First-principles data

Rb$_2$O (10$\bar{1}$1) in R$\bar{3}$m, 10.9 Å slab by HSE06@PBE → calculated smallest direct gap 1.647 eV
ScCdInO$_4$ (11$\bar{2}$0) in R3m, 8.5 Å slab by r²SCAN → calculated smallest direct gap 2.037 eV
HfSeS in P3m1, sheet, 4 layers thick by GGA-PBE → calculated smallest direct gap 1.546 eV
Na3BiO4 in I-42m, (100) surface, 10.5 Å film by DFT-LDA → calculated smallest direct gap 0.840 eV; vs expt.: bulk Na3BiO4 (monoclinic, P2/c): band gap 2.61 eV (powder)
Sc2AlN3 in I4/mmm, (110) surface, 11.0 Å film by GGA-PBE → calculated smallest direct gap 0.730 eV
InAl$_2$P$_3$, (010) film, approx. thickness: 12 Å, orientation: {110} (parent cubic basis) by GGA-PBE → calculated smallest direct gap 1.726 eV
Pb$_2$ZrTiO$_6$ (010) in Amm2, 16.0 Å slab by DFT-LDA → calculated smallest direct gap 2.299 eV
PbSbO2Br in I4mm by GGA-PBE → calculated smallest direct gap 2.143 eV; vs expt.: PbSbO2Br (alloy, I4/mmm): band gap 2.67 eV (UV/Vis diffuse reflectance)
marcasite RuP$_2$ (010), 11.7 Å slab by GGA-PBE → calculated smallest direct gap 0.497 eV
CdZnSeTe (11$\bar{2}$0) in P3m1, 8.5 Å slab by LAK → calculated smallest direct gap 2.147 eV
MoSeTe in Pmn2$_1$ by HSEsol → calculated smallest direct gap 0.180 eV
GeSi5 in I-4m2, (100) surface, 3.9 Å film, hydrogen-capped by DFT-LDA → calculated smallest direct gap 2.049 eV